Calculated properties

1. chalcopyrite CuGaSe2, Si_Ga, 25% Si doping: PBEsol calculated gap between filled and empty levels 0.000 eV
2. Hg6SeTe5 [P2], Cd_Hg (site 3 of 4), site fraction 1/12: LC-ωPBE calculated widest gap near the Fermi level 5.661 eV, calculated gap between filled and empty levels 5.661 eV
3. CdMgSSe [Cm], neutral V_Mg (next to 1 S and 3 Se), 36 atoms per supercell, pure elements as reference: HSE06 (remark: doubtful: it includes the strain energy of another functional's geometry) defect formation energy 5.9 eV
4. Co4MgZr [F-43m], neutral V_Co, calculated in a cell of 24 atoms: r2SCAN mean outward shift of the defect site's first shell of neighbours -0.042 Å, largest shift of a host atom 0.043 Å
5. BC3Sc3 [P4/mmm]: PBEsol density of states within about 0.4 eV of the Fermi level 0.273 states/eV per atom
6. BrCs4F3 [Pmmm]: PBEsol energy of formation -2.4 eV per atom
7. Cd2PbSrTe4 [P2/m]: HSE06 calculated band gap 0.4 eV
8. Cu3O8V2, (001)-cut slab, ~12 Å thick: PBEsol+DMFT largest lasting moment of a d shell in the paramagnet 0.932 μB, largest instantaneous moment of a d shell 0.993 μB
9. Mg2ZrRh [F-43m], neutral Mg vacancy (next to 4 Mg and 4 Zr), 32-atom cell: AM05 density of states within about 0.4 eV of the Fermi level 0.726 states/eV per atom
10. Au3BiGa4Sr2 [P-4m2], neutral V_Ga (site 2 of 3), calculated in a cell of 30 atoms: PBEsol (remark: doubtful: it relaxed to a cell whose proportions differ from the given one's by over 8%) density of states within about 0.4 eV of the Fermi level 0.415 states/eV per atom
11. Pt3Si3Ti2Zr [P3m1], As_Si (site 1 of 3), site fraction 1/12: PBEsol substitution energy 1.0 eV
12. Ru3GaAl2 [Cmmm], (010) surface, 6.3 Å film: r²SCAN+SOC calculated band gap 0.0 eV
13. Ga5InSe5Te, neutral V_Ga (site 4 of 5) in a sheet, calculated in a cell of 36 atoms: LDA net spin moment of the cell 1 μB, largest spin moment on one atom 0.261 μB
14. C2InNb4P [P-6m2], S_P, site fraction 1/4: PBEsol density of states within about 0.4 eV of the Fermi level 0.407 states/eV per atom
15. InNb2Ti2, (010)-cut slab, film thickness ~11 Å, plane indexed on the ordered lattice, Ga replacing the outermost In atoms: r2SCAN (remark: doubtful) spin polarisation near the Fermi level 11.95 %, largest spin moment on one atom 1.288 μB
16. SeTe2 [R3m], Sb_Se, site fraction 1/16: PET-OMat-S+D3(BJ) (machine-learned potential) substitution energy 0.5 eV
17. CoNiSi3Ta [R3m]: PBEsol density of states within about 0.2 eV of the Fermi level 0.242 states/eV per atom, shear modulus (Hill average) 88.38 GPa, Young's modulus (Hill average) 229.4 GPa, elastic constant C11 318.6 GPa, elastic constant C12 130.1 GPa, elastic constant C13 117.3 GPa
18. SnSSe [P63mc], sheet, 1 layer: PBE0@PBE calculated band gap 2.4 eV [measured: SnSSe (alloy, P-3m1): band gap 1.59 eV (nanostructure, diffuse reflectance)]
19. ScNiP [Pnma], (010) surface, 7.4 Å film: AM05 work function 3.6 eV
20. (100)-oriented Al2GeLa2 surface [Cmcm], 8.2 Å thick layer: r2SCAN mean distance to the nearest neighbour 2.816 Å, shortest distance between two atoms 2.515 Å
21. (110)-oriented MoNb2Zr surface [P4/mmm], 6.8 Å thick layer: HSE03 work function 4.5 eV
22. (010)-oriented Au2Rb2SeTe surface [Amm2], 10.5 Å thick layer: PBEsol (remark: doubtful: the cells may differ in a second way, such as a distortion that only some of them made, so their differences needn't come from the stated change) ionization potential 4.3 eV
23. Pt7In [Fm-3m], Cd substituting for In, 1 in 8: PBEsol (remark: doubtful) substitution energy 0.5 eV
24. AsCuOSr2 [P21/m]: r²SCAN+rVV10 energy of formation -1.7 eV per atom